First-principles data

BiCrO<sub>3</sub> (bismuth chromite) in R3c, rhombohedral
functional: vdW-DF-cx
maximum local spin moment: 2.688 Bohr magnetons
lab value: BiCrO3 (monoclinic distorted perovskite, C2/c): ordered moment 2.55 μB (powder, for Cr, neutron diffraction)

Pb<sub>4</sub>Hg<sub>2</sub>Se<sub>2</sub>TeS<sub>3</sub> in C2, monoclinic
functional: SevenNet-0 (machine-learned potential)
remark: doubtful: it relaxed to a cell whose proportions differ from the given one's by over 8%; without LO-TO splitting
highest phonon wavenumber at q = 0 (without LO–TO splitting): 240 1/cm

In<sub>6</sub>As<sub>5</sub>N in P31m, trigonal, +1% biaxial strain parallel to (10-10), zero out-of-plane strain
functional: GFN1-xTB (tight binding)
remark: without LO-TO splitting
highest phonon wavenumber at q = 0 (without LO–TO splitting): 386 1/cm

Sc3CoPd2 in P4/mmm
functional: DFT-PBEsol
formation enthalpy: -0.72 eV atom⁻¹

MgHgZn<sub>2</sub>Te<sub>4</sub> in P-4m2, tetragonal, lattice fixed to that of CdHgZn<sub>2</sub>Te<sub>4</sub>
functional: DFT-PBEsol
lowest Γ-point phonon frequency excluding acoustic modes (imaginary reported as negative): 28.06 1/cm

wurtzite magnesium selenide in P6<sub>3</sub>mc, hexagonal, +1.5% strain along the [11-20] axis, no transverse cell relaxation
functional: DFT-PBEsol
calculated energy band gap: 2.43 eV
lab value: unstrained MgSe (zincblende, F-43m): band gap 4.0 eV

ZnSiN<sub>2</sub> (zinc silicon nitride) in I-42d, tetragonal, +3% equibiaxial strain in (110)
functional: DFT-HSE06
strain along the (110) plane normal: -1.635 %

Li<sub>3</sub>SbSe<sub>3</sub>S in Cm, monoclinic
functional: DFT-PBEsol
static k value: 8.2